First-principles data

Crystal, Space group, System, expt., Method, Remark, Result
LaGe3, P63/mmc, -, -, OFR2, -, theoretical E_gap 0.0 eV
beta-Li3N, -, +3% [11-20]/[1-100] shear strain, "unstrained Li3N (hexagonal alpha-Li3N, P6/mmm): band gap 2.18 eV (single crystal, optical measurement)", r²SCAN, -, theoretical E_gap 1.7 eV
MgZrN2, P3m1, -, -, PBEsol, -, volume per atom 13 A^3/atom
C3H12AlN, R3m, -, -, optB88-vdW, doubtful, direction-averaged hole mass m_h (harmonic mean) 3.679 m0
NbWCo3, Cc, -, -, PET-OMat-S (machine-learned potential), without LO-TO splitting, highest optical phonon frequency at Γ 308 cm⁻¹
Y2Au3Si, Pmm2, +0.5% biaxial strain in the (100) plane, -, r²SCAN, -, largest Au–ligand distance in the first coordination shell 3.571 Å; ε_zz (z normal to the (100) plane) -0.482 %
Ga4Se3S, Cm, Cm order with 44% unlike pairs, -, r2SCAN+D3(BJ)-ATM, -, total energy with respect to the Cm configuration with 39% unlike-atom pairs -1.394 meV atom⁻¹
ordered Si0.5Sn0.5, Cm, -1.5% (001) biaxial strain, -, LDA, -, volume per atom 27 A^3/atom
AuAgS4, P2/c, +2% (001) biaxial strain, -, B1WC, -, "theoretical direct gap E_g,dir 1.831 eV"
Ba3GeS4, P4/mmm, -, -, B3LYP, -, theoretical E_gap 2.5 eV
YCuGeS3, P21/m, -, -, PET-MAD-S 1.6 (machine-learned potential), -, polycrystalline shear modulus in the Voigt-Reuss-Hill approximation 24.46 GPa; polycrystalline Young's modulus (Hill) 62.16 GPa; ν (Hill average) 0.271; isotropic aggregate V_P 4.300 km/s; aggregate shear-wave velocity V_S 2.411 km/s; Debye temperature from elastic constants 289.0 K
Nb3W4Mo, P4/mmm, -3% strain applied along the [110] axis, -, TPSS, -, electronic density of states near the Fermi level (within about 0.2 eV) 0.473 states/eV per atom; energy relative to the unstrained structure 13.12 meV atom⁻¹; uniaxial stress (tension positive) -8.480 GPa
NaCdI3, R-3, -, -, HSE06, -, electron effective mass 0.28 m0
In3Al3P4As2, P3m1, +3% (0001) biaxial strain, -, r²SCAN, -, "theoretical direct gap E_g,dir 1.341 eV"
Hf2ZrCo, Cmc21, -0.8% uniaxial strain along [100], -, r²SCAN, -, volume per atom 19 A^3/atom
RuRh, P-3m1, +1% strain applied along the [11-20] axis, -, PBEsol, -, electronic density of states near the Fermi level (within about 0.2 eV) 1.169 states/eV per atom; energy relative to the unstrained structure 1.759 meV atom⁻¹; uniaxial stress (tension positive) 4.368 GPa